SrNb5O8 in P4/m, No. 83, neutral oxygen vacancy (site 2 of 2), 28-atom cell, chemical potentials of the pure elements by SevenNet-0 (machine-learned potential) => defect formation energy 4.97 eV
Co8In(001) surface in I4/mmm, No. 139, 7.1 Å slab by r²SCAN => surface energy per unit area 2.09 J m-2
kullerudite (NiSe2) by MS-PBEl => near-Fermi-level density of states (DOS, window half-width ≈ 0.2 eV) 0.585 states/eV per atom
CsRbBi2S4 in C2, (100) surface, 15.7 Å film by HSE (remark: doubtful: it includes the strain energy of another functional's geometry) => surface energy per unit area 0.19 J m-2
1T-PdTe2 by PBEsol+DMFT => highest long-lived on-site d-electron moment in the paramagnetic (PM) phase 0.034 μ_B, highest instantaneous on-site magnetic moment of the d electrons 0.816 μ_B
Ir3Se2Te4 in C2/m, No. 12 by HSE => near-Fermi-level density of states (DOS, window half-width ≈ 0.2 eV) 0.136 states/eV per atom
V4Cr2Mn3(10-10) surface in P-3m1, No. 164, 13.9 Å slab by GGA-PBEsol => WF 4.22 eV
CsCl-type FeSi, substitutional gallium impurity at the silicon site, 1 out of 16 by PET-OMat-S (machine-learned potential) => substitution energy E_sub 0.78 eV
tetragonal YNbO4 in I41/a by r²SCAN => unit cell dimension a 5.199 angstrom, unit cell dimension c 10.98 angstrom, crystal density 5.502 g/cm^3, average nearest-neighbor distance ⟨dNN⟩ 1.952 angstrom, average nearest-neighbor distance around Y (CN = 8) 2.357 angstrom [measured: a = 5.16, c = 10.89 Å (fergusonite-(Y), scheelite type), density 5.7 g/cm³ (fergusonite, tetragonal, natural mineral)]
Sc2AgAl2 in P4/mbm, No. 127, neutral native aluminum interstitial, 30-atom cell, chemical potentials of the pure elements by GGA-PBEsol => defect formation energy -0.39 eV
moncheite (PtTe2) by r²SCAN+SOC => near-Fermi-level density of states (DOS, window half-width ≈ 0.4 eV) 0.390 states/eV per atom
KLaHfZrO6 in Cm, No. 8 by r²SCAN => cell volume per atom 18.8 Å³/atom
MgPd3O6 in Cmmm, No. 65, substitutional copper impurity at the palladium site (6-fold site), 1 out of 12 by r²SCAN (remark: doubtful: the moment doesn't fit the electron count, so bands are partly filled on this k-mesh) => net spin magnetization integrated over the cell 1.5 μ_B, largest local spin magnetic moment μ_spin 0.926 μ_B
FrMnCl3 in P63/mmc, No. 194 by r²SCAN => largest local spin magnetic moment μ_spin 4.515 μ_B
ZrTaSe2Te2 in P-3m1, No. 164 by LDA (VWN) => near-Fermi-level density of states (DOS, window half-width ≈ 0.4 eV) 0.421 states/eV per atom
UTi2O6 in C2/m, No. 12 by GGA-PBEsol => formation energy from the elements -3.15 eV per atom [measured: formation enthalpy -2978 kJ/mol (for the composition U₀.₉₇Ti₂.₀₃O₆, at 298 K, by oxide melt solution calorimetry)]
Sc3CuAl2 in P4/mmm, No. 123 by r²SCAN => cell volume per atom 18.6 Å³/atom
CdGa4Bi4S in R3m, No. 160 by r²SCAN => cell volume per atom 30.8 Å³/atom
CaHfZrIr2 in I-4m2 by BEEF-vdW => cell volume per atom 22.7 Å³/atom
VMoFe2 in P4/mmm by GGA-PBEsol => compression modulus 269 GPa
MnPbTeO6(11-20) surface in P312, No. 149, 10.2 Å slab by LDA+U (remark: not the ground state; doubtful: it includes the strain energy of another functional's geometry) => surface energy per unit area 1.33 J m-2
In5GaP5Sb in Pmm2, No. 25, neutral indium vacancy (site 2 of 5), supercell of 24 atoms by HSE (remark: doubtful) => net spin magnetization integrated over the cell 0.000 μ_B, largest local spin magnetic moment μ_spin 0.000 μ_B
Mg6IrPd2 in P-3m1, No. 164 by r²SCAN => near-Fermi-level density of states (DOS, window half-width ≈ 0.4 eV) 0.326 states/eV per atom
Y2O2BrI in P4mm, No. 99 by HSE06+D3 => computed Eg^dir 4.823 eV, hole eff. mass (directional harmonic avg.) 0.680 m_e